Calculated properties

Q: What does DFT-LDA give for ordered Hf$_{0.5}$Zr$_{0.25}$Ti$_{0.25}$Si [Pm] (uniaxial [100] strain of -4.5%)?
A: The electronic density of states near the Fermi level (within about 0.2 eV) is 0.256 states/eV per atom.

Q: What does GGA-PBEsol give for Ba$_3$ScPt$_4$ [P4/mmm]?
A: The electronic density of states near the Fermi level (within about 0.2 eV) is 0.296 states/eV per atom, the Voigt–Reuss–Hill shear modulus is 24.47 GPa, the Young's modulus E in the Hill approximation is 65.71 GPa, the C11 is 106.0 GPa, the C12 is 46.81 GPa and the C13 is 49.02 GPa.

Q: What does GGA-PBEsol give for Sc$_6$RuSe$_2$ [P$\bar{6}$2m] (at a pressure of 3 GPa)?
A: The electronic density of states near the Fermi level (within about 0.2 eV) is 0.952 states/eV per atom.

Task: estimate the GGA-PBEsol result for MgPd6Al [P4/mmm].
Answer: electronic density of states near the Fermi level (within about 0.2 eV) 0.949 states/eV per atom, Voigt–Reuss–Hill shear modulus 49.95 GPa, Young's modulus E in the Hill approximation 136.4 GPa, C11 197.3 GPa, C12 151.3 GPa and C13 153.3 GPa

Task: estimate the DFT-LDA result for Lu$_2$Mo$_2$C$_3$ [C2/m] (biaxially strained by +1.5% in the (001) plane, cell otherwise fixed).
Answer: electronic density of states near the Fermi level (within about 0.2 eV) 0.337 states/eV per atom

Task: estimate the DFT-LDA result for Ti$_2$MoGe$_6$ [C222] (using the V$_2$MoGe$_6$ cell parameters).
Answer: electronic density of states near the Fermi level (within about 0.2 eV) 0.315 states/eV per atom

Task: estimate the r²SCAN result for ScTaMoIr [F$\bar{4}$3m].
Answer: electronic density of states near the Fermi level (within about 0.2 eV) 0.973 states/eV per atom, ⟨v$_F$⟩ 3.317 10⁵ m/s, Voigt–Reuss–Hill shear modulus 90.49 GPa, Young's modulus E in the Hill approximation 237.2 GPa, C11 359.8 GPa and C12 133.8 GPa

Q: What does OFR2 give for ordered Cs$_{0.5}$Na$_{0.5}$CdSb [P$\bar{3}$m1] (uniaxial [1$\bar{1}$00] strain of +3%)?
A: The electronic density of states near the Fermi level (within about 0.2 eV) is 0.092 states/eV per atom.

Q: What does MS2 give for InZr$_4$SiC$_2$ [P-6m2]?
A: The electronic density of states near the Fermi level (within about 0.2 eV) is 0.362 states/eV per atom.

Task: estimate the OFR2 result for Y$_2$NBi [P4/nmm] (shear strain of +2.25% between the [100] and [001] directions).
Answer: electronic density of states near the Fermi level (within about 0.2 eV) 0.088 states/eV per atom

Q: What does PBEsol+SOC give for Si$_2$CGe [Pmc2$_1$] ((100)-plane biaxial strain: -1%)?
A: The electronic density of states near the Fermi level (within about 0.2 eV) is 0.068 states/eV per atom.

Q: What does r2SCAN+D3(BJ) give for WVS2Se2 [P-6m2]?
A: The electronic density of states near the Fermi level (within about 0.2 eV) is 0.282 states/eV per atom, the spin polarization around the Fermi energy is -43.08 %, the Voigt–Reuss–Hill shear modulus is 35.67 GPa, the Young's modulus E in the Hill approximation is 86.33 GPa, the C11 is 185.1 GPa and the C12 is 34.22 GPa.

Task: estimate the r²SCAN result for V$_2$WSi$_6$ [C222] (uniaxial [001] strain of -2%).
Answer: electronic density of states near the Fermi level (within about 0.2 eV) 0.370 states/eV per atom and uniaxial stress (tension positive) -9.488 GPa

Q: What does GGA-PBEsol give for IrRu [I4$_1$/amd]?
A: The electronic density of states near the Fermi level (within about 0.2 eV) is 0.895 states/eV per atom and the ⟨v$_F$⟩ is 6.622 10⁵ m/s.

Task: estimate the v2-sregTM result for TaMoC$_2$ [P$\bar{6}$m2].
Answer: electronic density of states near the Fermi level (within about 0.2 eV) 0.517 states/eV per atom and ⟨v$_F$⟩ 3.575 10⁵ m/s

Task: estimate the GAM result for ZrNi$_7$ [P$\bar{6}$m2].
Answer: electronic density of states near the Fermi level (within about 0.2 eV) 1.466 states/eV per atom, spin polarization around the Fermi energy -69.44 % and highest spin magnetic moment among all atomic sites 0.676 Bohr magnetons

Task: estimate the OFR2 result for Au$_2$AgSn$_4$ [R$\bar{3}$m] (using the Pt$_2$AgSn$_4$ cell parameters).
Answer: electronic density of states near the Fermi level (within about 0.2 eV) 0.377 states/eV per atom

Q: What does vdW-DF give for Ti$_3$Mo$_4$ [I4/mmm]?
A: The electronic density of states near the Fermi level (within about 0.2 eV) is 1.394 states/eV per atom.

Q: What does WC give for yttrium hypocarbide electride?
A: The electronic density of states near the Fermi level (within about 0.2 eV) is 0.938 states/eV per atom and the ⟨v$_F$⟩ is 2.155 10⁵ m/s.

Task: estimate the HISS result for Sr2WTiO6 [C2/m] (-1.6% uniaxial strain along [100]).
Answer: electronic density of states near the Fermi level (within about 0.2 eV) 0.242 states/eV per atom, E$_{strained}$ − E$_{unstrained}$ 2.145 meV atom⁻¹ and uniaxial stress (tension positive) -3.773 GPa

Q: What does vdW-DF-C09 give for Hf$_6$RhGa$_2$ [P$\bar{6}$2m]?
A: The electronic density of states near the Fermi level (within about 0.2 eV) is 1.027 states/eV per atom.

Task: estimate the DFT-LDA result for Pd$_3$In [Pm$\bar{3}$m] (biaxially strained by +3.6% in the (110) plane, cell otherwise fixed).
Answer: electronic density of states near the Fermi level (within about 0.2 eV) 0.815 states/eV per atom, ⟨v$_F$⟩ 3.470 10⁵ m/s, E$_{strained}$ − E$_{unstrained}$ 45.15 meV atom⁻¹ and average in-plane stress (tensile positive) 11.97 GPa

Q: What does DFT-LDA give for SrAuS2 [R-3m]?
A: The electronic density of states near the Fermi level (within about 0.2 eV) is 1.093 states/eV per atom and the ⟨v$_F$⟩ is 2.059 10⁵ m/s.

Q: What does GGA-PBEsol give for MgSc$_3$S [Cmmm]?
A: The electronic density of states near the Fermi level (within about 0.2 eV) is 0.705 states/eV per atom.

Task: estimate the r2SCAN+SOC result for MnRh$_2$In [P4/mmm].
Answer: electronic density of states near the Fermi level (within about 0.2 eV) 0.421 states/eV per atom, highest spin magnetic moment among all atomic sites 3.979 Bohr magnetons and maximum absolute local orbital moment 0.013 Bohr magnetons

Q: What does MS-PBEl give for Ta$_2$Cu$_3$ [P4/nmm]?
A: The electronic density of states near the Fermi level (within about 0.2 eV) is 0.724 states/eV per atom.

Task: estimate the AM05 result for Ga$_5$N$_2$As$_3$ [R3m] (using the Ga$_5$N$_2$P$_3$ cell parameters).
Answer: electronic density of states near the Fermi level (within about 0.2 eV) 0.062 states/eV per atom

Q: What does GGA-PBEsol give for CrCo$_2$Se$_4$ [C2/m]?
A: The electronic density of states near the Fermi level (within about 0.2 eV) is 0.738 states/eV per atom, the spin polarization around the Fermi energy is 8.37 % and the highest spin magnetic moment among all atomic sites is 1.991 Bohr magnetons.

Task: estimate the WC result for Pt$_3$IrGe$_4$ [C2/m].
Answer: electronic density of states near the Fermi level (within about 0.2 eV) 0.336 states/eV per atom

Task: estimate the vdW-DF3-opt1 result for CoAuSn [I4/mmm].
Answer: electronic density of states near the Fermi level (within about 0.2 eV) 0.825 states/eV per atom

Experiment gives TiCo2Al (Fm-3m) an ordered moment of 0.35 μB (for Co).
Task: estimate the r²SCAN result for Heusler TiCo$_2$Al.
Answer: electronic density of states near the Fermi level (within about 0.2 eV) 0.294 states/eV per atom, ⟨v$_F$⟩ 4.328 10⁵ m/s, spin polarization around the Fermi energy 98.97 % and highest spin magnetic moment among all atomic sites 0.818 Bohr magnetons

Q: What does GGA-PBEsol give for Hf$_4$MgC$_2$As [P$\bar{6}$m2] (uniaxial [0001] strain of +0.8%)?
A: The electronic density of states near the Fermi level (within about 0.2 eV) is 0.623 states/eV per atom, the E$_{strained}$ − E$_{unstrained}$ is 0.505 meV atom⁻¹ and the uniaxial stress (tension positive) is 1.372 GPa.